{"formula": "cubic BZO", "experiment": "band gap = 4.97 eV (powder, 295 K, diffuse reflectance)", "xc": "DD-r2SCANH with spin-orbit coupling", "theoretical band gap E_g [eV]": 5.60}
{"formula": "monoclinic PbNbS₃", "sg": "#3", "xc": "r2SCAN meta-GGA", "largest atomic magnetic moment [Bohr magnetons]": 0.37, "μ_0M_s [T]": 0.00, "magnitude of the spin polarization at the Fermi level [%]": 0.0, "lowest energy among non-FM spin configurations, referenced to FM [meV per magnetic atom]": -12}
{"formula": "tetragonal KLi₂CuO₂", "sg": "#107", "xc": "r2SCAN meta-GGA", "theoretical band gap E_g [eV]": 2.89}
{"formula": "monoclinic VCl₃ (vanadium trichloride)", "sg": "#15", "xc": "r2SCAN+U+rVV10", "net magnetization [Bohr magnetons per atom]": 0.00}
{"formula": "tetragonal LaRh₂Si₂", "sg": "#139", "xc": "GGA-PBE", "net magnetization [Bohr magnetons per atom]": 0.00}
{"formula": "monoclinic CuCrF₆", "sg": "#14", "xc": "r2SCAN+U", "net magnetization [Bohr magnetons per atom]": 0.12}
{"formula": "rhombohedral AgAsO₃", "sg": "#148", "xc": "r2SCANh", "net magnetization [Bohr magnetons per atom]": 0.00}
{"formula": "hexagonal NdAuGe", "sg": "#186", "xc": "GGA-PBE", "enthalpy of formation [eV atom⁻¹]": -0.84}
{"formula": "orthorhombic Na₃AgO₂", "sg": "#72", "experiment": "volume = 14.74 Å³/atom (diffraction)", "xc": "r2SCAN meta-GGA", "V/N [Å3/atom]": 14.3}
{"formula": "Cu (copper)", "experiment": "density = 8.96 g/cm³ (cubic, 298 K), cohesive energy = 336 kJ/mol, or 3.48 eV per atom (heat of sublimation)", "xc": "GGA-PBE", "density [g/cm³]": 8.83, "decomposition energy (negative if stable) [meV atom⁻¹]": -1, "atomisation energy per atom [eV atom⁻¹]": 3.52, "density of states at the Fermi level [per eV per atom]": 0.31}
{"formula": "cubic Li₃La₃As₄", "sg": "#220", "xc": "r2SCAN+rVV10", "density [g/cm³]": 5.71, "atomisation energy per atom [eV atom⁻¹]": 4.16}
{"formula": "CuPO4", "sg": "C2/c", "xc": "r2SCAN meta-GGA", "density [g/cm³]": 3.53, "decomposition energy (negative if stable) [meV atom⁻¹]": 73, "atomisation energy per atom [eV atom⁻¹]": 4.70}
{"formula": "orthorhombic Ag₃IBr₂", "sg": "#47", "xc": "r2SCAN+rVV10", "net magnetization [Bohr magnetons per atom]": 0.00}
{"formula": "Cr2Pu2S5", "sg": "P21/m", "xc": "r2SCAN meta-GGA", "mean discharge potential against lithium with a lower cut-off of 0.05 V [V]": 0.82, "capacity for lithium uptake on discharge to 0.05 V [mAh/g]": 356, "relative volume change upon reaction with lithium down to 0.05 V [%]": 57}
{"formula": "hexagonal NaOH (caustic soda)", "sg": "#193", "experiment": "NaOH (P21/m): volume = 10.98 Å³/atom (diffraction)", "xc": "r2SCAN meta-GGA", "V/N [Å3/atom]": 9.6}
{"formula": "cerussite (lead(II) carbonate)", "xc": "r2SCAN meta-GGA", "net magnetization [Bohr magnetons per atom]": 0.00}
{"formula": "hexagonal ScCo₄Pd", "sg": "#186", "xc": "r2SCAN meta-GGA", "enthalpy of formation [eV atom⁻¹]": -0.23}
{"formula": "gamma-manganese(III) oxyhydroxide", "case": "transition: Néel", "xc": "r2SCAN+U+rVV10 fit to orders", "Curie-Weiss temperature from energy mapping [K]": -160}
{"formula": "NaFePO5", "sg": "P1", "case": "transition: Curie", "xc": "r2SCAN+U fit to orders", "Curie-Weiss temperature from energy mapping [K]": -147}
{"formula": "hexagonal Ho₃RhAu₂Cd₃", "sg": "#189", "case": "element: H", "xc": "r2SCAN meta-GGA", "average binding energy of inserted H [eV]": 0.24}
{"formula": "hexagonal Ta₇Ru₆B₈", "sg": "#175", "xc": "r2SCAN meta-GGA", "enthalpy of formation [eV atom⁻¹]": -0.71}
{"formula": "orthorhombic YMn₆Ga₂Al₄", "sg": "#38", "xc": "r2SCAN meta-GGA", "enthalpy of formation [eV atom⁻¹]": -0.28}
{"formula": "trigonal V₂WO₆", "sg": "#162", "xc": "r2SCAN meta-GGA", "theoretical band gap E_g [eV]": 0.00}
{"formula": "Cs2VAs2", "sg": "Ibam", "case": "double counting: following, kelvin: 600", "xc": "PBEsol+DMFT at 600 K", "magnetic-ion contribution to the states at the poorer edge of that gap [%]": 0.0}